Computed values

| crystal | symmetry | case | method | remark | result | measured |
|---|---|---|---|---|---|---|
| Zr2TeSe | Pmc21 | 1/1 SL | HSE06 | - | density of electronic states g(E) within roughly 0.4 eV on either side of the Fermi level 0.291 states/eV per atom | - |
| Zn2SSe | I-42d | - | r2SCAN | - | E_form -0.9 eV/atom | - |
| NiAs-type CuSn | - | - | HSE06 | - | density of electronic states g(E) within roughly 0.4 eV on either side of the Fermi level 0.281 states/eV per atom | - |
| rutile tin(IV) oxide | - | - | r2SCAN | - | volume 12 A^3/atom | volume 11.92 Å³/atom (diffraction) |
| SnCdPb2Se2S2 | P2/m | 2/2 SL | SOGGA | - | computed E_g 0.0 eV | - |
| Co4PtHf | F-43m | - | SevenNet-0 (machine-learned potential) | - | Poisson's ratio from the Hill-averaged bulk and shear moduli 0.388; longitudinal sound velocity v_l (polycrystalline) 4.580 km s⁻¹; polycrystalline transverse sound velocity 1.958 km s⁻¹; θ_D from the mean sound velocity 279.8 K | - |
| Mo2B3 | Cmcm | - | PBEsol | - | density of electronic states g(E) within roughly 0.4 eV on either side of the Fermi level 0.423 states/eV per atom | - |
| Re2S2TeSe | Imm2 | 1/1 SL | rSCAN | - | density of electronic states g(E) within roughly 0.4 eV on either side of the Fermi level 0.147 states/eV per atom | - |
| GaTi2Ge | P63/mmc | - | PBEsol | - | E_form -0.3 eV/atom | - |
| NbTaS4 | P-3m1 | 4/4 SL | rVV10 | - | volume 20 A^3/atom | - |
| Sr2AlInBi4 | P4/mmm | 1 + 1 superlattice | PET-MAD-S 1.6 (machine-learned potential) | - | G_VRH 11.61 GPa; Hill-averaged Young's modulus 31.65 GPa; stiffness matrix element C11 56.61 GPa; stiffness matrix element C12 28.70 GPa; stiffness matrix element C13 30.41 GPa; stiffness matrix element C33 53.40 GPa | - |
| PtMnSe2S2 | Cm | 1/1 SL | HSE03 | - | net magnetization 0.5 μ_B/atom | - |
| NbSeTe | - | two-dimensional structure, bilayer, parallel stacking, Se above a hollow site | LDA | doubtful | electron work function 5.3 eV | - |
| In4RhCo | Pmmm | 1/1 SL | vdW-DF-cx | - | density of electronic states g(E) within roughly 0.4 eV on either side of the Fermi level 0.603 states/eV per atom | - |
| RhCo2Ti | P4/mmm | - | PBEsol | - | volume 12 A^3/atom | - |
| TiPdNiAl | F-43m | - | MACE-MPA-0 (machine-learned potential) | - | G_VRH 27.61 GPa; Hill-averaged Young's modulus 77.86 GPa; stiffness matrix element C11 149.6 GPa; stiffness matrix element C12 141.4 GPa; stiffness matrix element C44 73.63 GPa; max. Γ phonon freq. (computed cell) 260.9 cm⁻¹ | - |